| Crystal | Space group | System | Method | V/N [Å³ per atom] | expt. |
|---|---|---|---|---|---|
| AgGeSiTe4 | C2 | - | r²SCAN+rVV10 | 30.1 | - |
| Mn3CTe | P-4m2 | - | DFT (r2SCAN) | 15.5 | - |
| LaScHfO5 | Pnma | - | DFT (r2SCAN) | 13.2 | - |
| Zr₂SiN₄ | Pnma | - | DFT (r2SCAN) | 11.6 | - |
| CrZr₂B₂ | P4/mbm | - | DFT (r2SCAN) | 13.3 | - |
| Pd₃Mn₂Li | Pmma | - | DFT (r2SCAN) | 14.3 | - |
| KClO₃ | I4̄2m | - | DFT (r2SCAN) | 17.6 | KClO3 (P21/m): volume = 17.05 Å³/atom (diffraction) |
| ZrLaO₂ | P3 | - | DFT (r2SCAN) | 16.7 | - |
| ScMn3Si | Pm | - | DFT (r2SCAN) | 15.8 | - |
| MnNaC | P4/nmm | - | DFT (r2SCAN) | 13.1 | - |
| Al4GeC2 | P3 | - | DFT (r2SCAN) | 14.1 | - |
| Co₂ClF₃ | R3̄m | - | r²SCAN+U+rVV10 | 16.5 | - |
| GaZn₂SbN₄ | Pna2₁ | - | r²SCAN+rVV10 | 12.3 | - |
| Cr₅Mg₂C₃ | P2₁/m | - | DFT (r2SCAN) | 11.7 | - |
| CuInO₅As | P1̄ | - | r²SCAN+rVV10 | 12.1 | - |
| Cu2Zn3NiV4O16 | C2/m | - | r²SCAN+U | 11.0 | - |
| InHfPo | P2₁/m | - | r²SCAN+rVV10 | 26.7 | - |
| TiPbO₂ | C2/m | - | r²SCAN+U+rVV10 | 16.5 | - |
| Cr3Pt4Ga | Cmmm | - | DFT (r2SCAN) | 14.5 | - |
| Cs5K19Te12 | P-62m | - | HSEsol | 43.3 | - |
| V2Mn2C3 | R-3m | - | DFT (r2SCAN) | 9.5 | - |
| BeLi₂Cl₄ | Pmn2₁ | - | r²SCAN0 | 21.4 | - |
| AlIn₂N₂ | P2₁ | NSP calculation | DFT (r2SCAN) | 16.2 | - |
| Cs2NiAs2 | Cmcm | - | DFT (r2SCAN) | 32.4 | - |
| Al₃C₂N | P3m1 | - | DFT (r2SCAN) | 10.9 | - |
| NiAs-type AlAs | - | NSP calculation | r²SCAN+rVV10 | 17.9 | AlAs (F-43m): volume = 22.67 Å³/atom (diffraction) |
| B3N3I2 | C2 | - | r²SCAN+rVV10 | 18.1 | - |
| PtP₂ | R3̄m | - | r²SCAN+rVV10 | 17.2 | PtP2 (Pa-3): volume = 15.40 Å³/atom (diffraction) |
| AlTiSc₂ | P4/mmm | - | DFT (r2SCAN) | 20.3 | - |
| CaTaWC | Cmcm | - | DFT (r2SCAN) | 19.7 | - |
| BiTlKF₆ | Cmmm | - | DFT (r2SCAN) | 16.4 | - |
| AgMoAsS | R3m | - | r²SCANh | 18.0 | - |